Computed values

- PtSeTe, sheet: DFT (r2SCAN) calculated E_g^dir 1.017 eV
- Fe5CoPt4 (Cmmm), on the lattice of Fe5CoNi4: DFT (r2SCAN) magnetic moment 1.6 μB per atom
- InLuGe2O7 (C2/m): hybrid DFT (HSE06) absorption edge at α = 10 μm⁻¹ 5.720 eV, reflectance at 589 nm 8.937 %, refractive index n (λ = 589 nm) 1.853, extinction coefficient k at 589 nm 0.000, refractive index n (λ = 193 nm) 2.187, extinction coefficient k at 193 nm 0.269
- Ir2PtNi (Pmm2): vdW-DF2 (remark: doubtful: it includes the strain energy of another functional's geometry) enthalpy of formation 0.2 eV/atom
- 2H-TaSe2 (P63/mmc): r2SCAN+D3(BJ) volume 22 Å³/atom; vs expt.: volume 21.58 Å³/atom (diffraction)
- V4InAlC2 (P-6m2), at 9 GPa: DFT (r2SCAN) unit cell dimension a 2.904 Å, unit-cell edge length c 13.13 Å, crystal density 6.396 g/cm^3, ⟨d_NN⟩ 2.189 Å, minimum first-shell distance around C 1.995 Å, first-shell C bond distance (max.) 2.007 Å
- SeS2 (P-3m1): rev-vdW-DF2 volume 21 Å³/atom
- CoNi4Cu3 (P2/m), +2% biaxial strain in the (001) plane: DFT (r2SCAN) magnetic moment 0.5 μB per atom